HSEsol run on HfTaSi(001) [I4/mmm], 14.5 Å slab finished: calculated band gap = 0.00 eV
HSE06 run on SrMgIn3 [F222] finished: calculated band gap = 0.00 eV
HISS run on La2FePdO6(11-20) [R-3], 8.5 Å slab (remark: not the ground state) finished: calculated band gap = 1.11 eV
LDA run on B5As3Sb2 [C2], (100) surface, 7.8 Å film finished: calculated band gap = 0.29 eV
HISS run on InZnVF6 [P312], (11-20) surface, 8.0 Å film finished: calculated band gap = 4.11 eV
HSE12s run on RhIn2, (10-10) film, about 13 Å thick, with Al for the outermost In finished: calculated band gap = 0.00 eV
HSE06 run on Pb3SnS4(010) [C2/m], 8.3 Å slab finished: calculated band gap = 1.76 eV
PBEsol run on Mg4Pt2Ga3, thin film exposing the (100) face, with a thickness of about 14 Å, orientation given in the ordered crystal's own axes finished: calculated band gap = 0.00 eV
PBEsol run on TiIn, (001) film, about 10 Å thick ({10-10} on the underlying hexagonal axes), with Cd for the outermost In finished: calculated band gap = 0.00 eV
HISS run on LaScGa2(110) [Fm-3m], 7.5 Å slab finished: calculated band gap = 0.00 eV
HISS run on BaS3 [Aea2], (100) surface, 10.3 Å film finished: calculated band gap = 2.63 eV [measured: BaS3 (P-421m): band gap 2.6 eV (film, 295 K, optical transmission)]
r²SCAN run on B5P2AsSb2(010) [Imm2], 6.8 Å slab finished: calculated band gap = 0.26 eV
LDA run on ScSbSe2Te [Cm] finished: calculated band gap = 0.21 eV
HISS+SOC run on Li2SrSnSe4(100) [I-42m], 10.5 Å slab finished: calculated band gap = 3.22 eV
HSE06 run on AuCu4 [Immm] finished: calculated band gap = 0.00 eV
HSE06 run on YFe2Ge2 [I4/mmm] finished: calculated band gap = 0.00 eV [measured: band gap 0 eV (ThCr2Si2 type, a metal, no gap)]